{"formula": "ZrOsP", "sg": "P31m", "case": "As substituting for P (next to 6 Os and 3 Zr), 1 in 9", "xc": "DFT-PBEsol", "substitution energy [eV]": 1.12}
{"formula": "monoclinic In2Al2GaAs5", "sg": "C2, No. 5", "xc": "TPSS", "remark": "doubtful: it includes the strain energy of another functional's geometry", "energy of mixing from In2Ga3As5 and In2Al3As5 in the C2 structure [meV/atom]": 0.971}
{"formula": "InAlNSb", "sg": "P3m1", "case": "(11-20) surface, 5.8 Å film", "xc": "DFT-r2SCAN", "electron affinity [eV]": 4.74}
{"formula": "InNbSi2", "sg": "R3m", "case": "(11-20) surface, 6.9 Å film", "xc": "DFT-PBE", "work function [eV]": 4.50}
{"formula": "tetragonal Sc3In2AlN6", "sg": "P4mm, No. 99", "case": "V(In) (q = 0) (site 2 of 2), calculated in a cell of 48 atoms", "xc": "vdW-DF2", "remark": "doubtful: the moment doesn't fit the electron count, so bands are partly filled on this k-mesh", "calculated gap between filled and empty levels [eV]": 0.000}
{"formula": "NiAl2", "sg": "Immm", "case": "(001) surface, 16.0 Å film", "xc": "DFT-r2SCAN", "work function [eV]": 4.15}
{"formula": "orthorhombic Hf3Ta2C5", "sg": "Immm, No. 71", "case": "B(C) (next to 2 Hf and 4 Ta), x_B = 20%", "xc": "PBEsol+SOC", "density of states within about 0.4 eV of the Fermi level [states/eV per atom]": 0.233}
{"formula": "orthorhombic MnCrAl2O4Cl4", "sg": "Fmm2, No. 42", "case": "freestanding sheet, 2-layer slab", "xc": "r2SCAN+rVV10", "net magnetic moment [μB per atom]": 0.58}
{"formula": "GeBiSbSe4", "case": "As(Se) (next to 3 Bi and 3 Sb) in a sheet, 1-in-16 replacement", "xc": "DFT-PBEsol", "remark": "doubtful", "work function [eV]": 5.48}
{"formula": "monoclinic SnSiO4", "sg": "P2_1, No. 4", "xc": "DFT-PBE", "remark": "without LO-TO splitting", "highest zone-center phonon frequency [cm⁻¹]": 1086}
{"formula": "tetragonal lanthanum oxychloride", "xc": "DFT-PBE", "lattice constant a [Å]": 4.129, "lattice constant c [Å]": 6.986, "density [g/cm³]": 5.307, "mean distance to the nearest neighbour [Å]": 2.661, "mean distance from La to its 4 nearest neighbours [Å]": 2.394, "lab value": "a = 4.119, c = 6.883 Å, density = 5.41 g/cm³ (PbFCl type, X-ray density from lattice constants, X-ray diffraction)"}
{"formula": "HfPtSe3Te", "case": "P substituting for Te (next to 1 Hf and 2 Pt) in a sheet, 25% P", "xc": "DFT-PBEsol", "remark": "doubtful", "work function [eV]": 5.10}
{"formula": "monoclinic TiSnS2Se2", "sg": "P2/m, No. 10", "case": "freestanding sheet, 2-layer slab", "xc": "PBE+D3(BJ)", "density of states within about 0.2 eV of the Fermi level [states/eV per atom]": 0.223}
{"formula": "monoclinic Bi4SSe3Te2", "sg": "C2/m, No. 12", "xc": "PET-MAD-S 1.6+D3(BJ) (machine-learned potential)", "shear modulus (Hill average) [GPa]": 19.32, "Young's modulus (Hill average) [GPa]": 48.68}
{"formula": "tetragonal CoRuAl2 (110)", "sg": "P4/mmm, No. 123", "case": "thickness t = 10.3 Å", "xc": "SevenNet-0 (machine-learned potential)", "surface energy [J/m²]": 2.36}
{"formula": "rhombohedral MgHgSe2 (11-20)", "sg": "R3m, No. 160", "case": "thickness t = 6.4 Å", "xc": "HSE06@PBE", "electron affinity [eV]": 3.95}
{"formula": "orthorhombic WMo4C5 (010)", "sg": "Amm2, No. 38", "case": "thickness t = 21.7 Å", "xc": "DFT-r2SCAN", "remark": "doubtful: it includes the strain energy of another functional's geometry", "surface energy [J/m²]": 3.63}
{"formula": "orthorhombic CaCl2", "sg": "Pnnm", "case": "(010) surface, 19.2 Å film", "xc": "DFT-PBEsol", "electron affinity [eV]": 2.63}
{"formula": "orthorhombic WIrO4 (100)", "sg": "Cmmm, No. 65", "case": "thickness t = 6.5 Å", "xc": "DFT-PBEsol", "density of states within about 0.2 eV of the Fermi level [states/eV per atom]": 0.532}
{"formula": "tetragonal NiFe (110)", "sg": "P4/nmm, No. 129", "case": "thickness t = 5.3 Å", "xc": "DFT-PBE", "calculated band gap [eV]": 0.00}
{"formula": "WZ aluminum arsenide (10-10)", "case": "thickness t = 17.4 Å", "xc": "DFT (LDA)", "electron affinity [eV]": 3.87, "lab value": "AlAs (F-43m): electron affinity = 3.5 eV (300 K)"}
{"formula": "monoclinic H6AlO4Cl", "sg": "C2/c, No. 15", "case": "S(Cl), 1-in-4 replacement", "xc": "PBE+D3(BJ)", "remark": "doubtful: it includes the strain energy of another functional's geometry", "substitution energy [eV]": 3.12}
{"formula": "monoclinic hafnium titanate", "sg": "C2/m, No. 12", "xc": "optB88-vdW", "calculated smallest direct gap [eV]": 3.417}
{"formula": "Sn3PtS2Se6", "case": "freestanding sheet", "xc": "DFT (LDA)", "energy of mixing from Pt2SSe3 and Sn2SSe3 as such sheets [meV/atom]": -23.39}